First-principles data

At the DFT-LDA level, Sc3In2AlN6 (No. 12) (biaxially strained by +3% in the (001) plane, cell otherwise fixed) shows a hole effective mass m_h* harmonically averaged over directions of 0.604 m0. According to revPBE, Mn2AlB2 MAB phase has a magnetic moment of 0.2 Bohr magnetons per atom. According to GGA-PBE, ordered Ga0.2Al0.8P (No. 119) (-1% isotropic strain within the (001) plane) has a lattice constant a of 3.857 Å, a unit-cell edge length c of 27.75 Å, a density ρ of 2.675 g cm⁻³, a mean nearest-neighbour (NN) spacing of 2.375 Å, a shortest center-to-vertex distance in the Al coordination polyhedron of 2.372 Å and a longest Al bond length in the first coordination shell of 2.376 Å. At the PET-OMat-S (machine-learned potential) level, R-phase BiFeO3 (-3% isotropic strain within the (10-10) plane) (remark: not the ground state) shows an E(ε) − E(0) of 12.52 meV atom⁻¹ and a mean in-plane normal stress in the tension-positive convention of -5.354 GPa. According to GGA-PBEsol, GdCu5 (P6/mmm) (+1% biaxial strain in the (0001) plane) has a lattice strain perpendicular to the (0001) planes of -0.912 %. According to HSE06@PBE, Al3GaS6 (R3) (+2.25% uniaxial strain along [0001]) has a computed bandgap of 2.6 eV. At the GGA-PBEsol level, NaLaTiNbO6 (No. 216) shows a DOS within ~0.2 eV of E_F of 0.209 states/eV per atom. According to LDA (VWN), Ni7AuIn4 (P-6m2) has a DOS within ~0.4 eV of E_F of 0.675 states/eV per atom. According to GGA-PBE, VMoTe2 (No. 164) (lattice fixed to that of VMoSe2) (remark: doubtful) has a computed bandgap of 0.0 eV. At the GGA-PBEsol level, ordered Sc0.5Ga0.5N (No. 115) shows a density ρ of 4.625 g cm⁻³, a mean nearest-neighbour (NN) spacing of 2.005 Å, a lattice constant a of 3.310 Å, a unit-cell edge length c of 4.676 Å and a Sc-site bond length averaged over the 4 nearest neighbours of 2.071 Å. Experimentally, CoNi (alloy, Fm-3m) has an ordered moment of 1.8 μB (for Co, neutron diffuse scattering). According to LDA (VWN), CoNi (Pm-3m) has a DOS within ~0.2 eV of E_F of 1.834 states/eV per atom, a mean Fermi velocity ⟨v_F⟩ of 2.113 10⁵ m/s, an electron spin polarization in an energy window around E_F of -78.67 % and a largest local spin magnetic moment μ_spin of 1.629 Bohr magnetons. According to GGA-PBE, Zr3Ti3In2C2 (No. 115) has a DOS within ~0.2 eV of E_F of 0.664 states/eV per atom. At the PET-MAD-S 1.6 (machine-learned potential) level, PtSb (No. 194) (from an initial WZ structure) shows a V/N of 25 Å³/atom. According to GGA-PBE, a 2D sheet of TiWS2Se2 (remark: doubtful) has a work function Φ of 5.8 eV. According to revTPSS, YRu3Si2 (No. 191) has a DOS within ~0.2 eV of E_F of 0.903 states/eV per atom. According to DFT-LDA, ZrTiCo2As2 (P-4m2) has a hole effective mass m_h* harmonically averaged over directions of 1.106 m0, a Voigt–Reuss–Hill shear modulus of 97.02 GPa, a modulus of elasticity (Hill average) of 247.6 GPa, an elastic stiffness constant C11 of 315.2 GPa and an elastic stiffness constant C12 of 121.2 GPa.